Q: What does r²SCAN give for FeO<sub>6</sub>RuSr in P-31m (remark: not the ground state)?
A: The cell volume per atom is 13 Å3/atom.

Q: What does MACE-MPA-0 (machine-learned potential) give for Al<sub>2</sub>CoCuRu<sub>2</sub>Ti<sub>2</sub> in P-4m2 (P-4m2 configuration, 33% heteroatomic pairs)?
A: The cell volume per atom is 14 Å3/atom.

Task: estimate the vdW-DF2 result for AlC<sub>2</sub>Hf<sub>5</sub> in P-6m2.
Answer: cell volume per atom 18 Å3/atom

Task: estimate the SG4 result for PbHg5S2Te4 in P3m1.
Answer: cell volume per atom 33 Å3/atom

Q: What does HSE give for Cd<sub>2</sub>K<sub>2</sub>SrTe<sub>4</sub> in C2/m ((010) in-plane biaxial strain of -1.6%)?
A: The cell volume per atom is 36 Å3/atom.

Task: estimate the PET-OMat-S (machine-learned potential) result for Ba<sub>5</sub>Ca<sub>2</sub>Sr<sub>3</sub>Zn<sub>2</sub> in I4mm (I4mm configuration, 53% heteroatomic pairs).
Answer: cell volume per atom 48 Å3/atom

Task: estimate the r²SCAN+D3(BJ) result for GeSeTe<sub>3</sub>Ti in Cmc2<sub>1</sub>.
Answer: cell volume per atom 27 Å3/atom

Q: What does GGA-PBEsol give for CuPt-ordered In2AsSb in R3m?
A: The cell volume per atom is 31 Å3/atom.

Task: estimate the rVV10 result for C<sub>16</sub>H<sub>11</sub>BrO in P2<sub>1</sub>/c (0.5 GPa).
Answer: cell volume per atom 10 Å3/atom
In experiments on C16H11BrO (P21/c) at ambient pressure, the volume is 10.64 Å³/atom (153 K, diffraction).

Task: estimate the GGA-PBEsol result for Ag<sub>2</sub>Ga<sub>2</sub>Y in I4/mmm (2.5 GPa).
Answer: cell volume per atom 19 Å3/atom

Q: What does MACE-MPA-0 (machine-learned potential) give for Al<sub>3</sub>Co<sub>3</sub>CuIr in P4mm?
A: The cell volume per atom is 12 Å3/atom.

Q: What does PET-MAD-S 1.6 (machine-learned potential) give for MgZnLa2In2 in Immm?
A: The cell volume per atom is 27 Å3/atom.

Task: estimate the rev-vdW-DF2 result for PtB (platinum monoboride) in R-3m.
Answer: cell volume per atom 12 Å3/atom
As measured, PtB (P63/mmc) has a volume of 9.91 Å³/atom (diffraction).

Q: What does SevenNet-l3i5 (machine-learned potential) give for CoInRh<sub>2</sub> in I4/mmm (remark: doubtful: it relaxed to a cell whose proportions differ from the given one's by over 8%)?
A: The cell volume per atom is 15 Å3/atom.

Task: estimate the r²SCAN+rVV10 result for HfPtS<sub>3</sub>Te in P3m1 (+4.5% axial strain in the [0001] direction).
Answer: cell volume per atom 24 Å3/atom

Q: What does PET-OMAD-S (machine-learned potential) give for Ga<sub>2</sub>In<sub>2</sub>PSb<sub>3</sub> in P3m1 (6 GPa)?
A: The cell volume per atom is 26 Å3/atom.

Q: What does CHGNet 0.3.0 (machine-learned potential) give for CsInI3 in R-3 (-1.5% biaxial strain in the (0001) plane)?
A: The cell volume per atom is 51 Å3/atom.

Q: What does rev-vdW-DF2 give for S<sub>4</sub>Se<sub>2</sub>Sn<sub>2</sub>Zr in Cm (+1.6% axial strain in the [010] direction)?
A: The cell volume per atom is 24 Å3/atom.

Q: What does GGA-PBEsol give for Pt<sub>3</sub>V<sub>2</sub>Zn in P4/mmm?
A: The cell volume per atom is 14 Å3/atom.

Q: What does MACE-MPA-0 (machine-learned potential) give for Sr2CoZnO2S2 in P3m1?
A: The cell volume per atom is 19 Å3/atom.

Task: estimate the TM result for D022 NbPd<sub>3</sub> in I4/mmm.
Answer: cell volume per atom 15 Å3/atom
When it is measured, the volume is 15.01 Å³/atom (diffraction).

Task: estimate the r²SCAN+D3(BJ) result for C<sub>10</sub>H<sub>6</sub>N<sub>2</sub>O<sub>4</sub> in P-1 (1.5 GPa).
Answer: cell volume per atom 9 Å3/atom
In experiments on C10H6N2O4 (P-1) at ambient pressure, the volume is 10.78 Å³/atom (diffraction).

Task: estimate the SevenNet-l3i5 (machine-learned potential) result for Ta5Sb in P2/m (remark: doubtful: it relaxed to a cell whose proportions differ from the given one's by over 8%).
Answer: cell volume per atom 19 Å3/atom

Task: estimate the GGA-PBEsol result for W4C3 in R-3m.
Answer: cell volume per atom 11 Å3/atom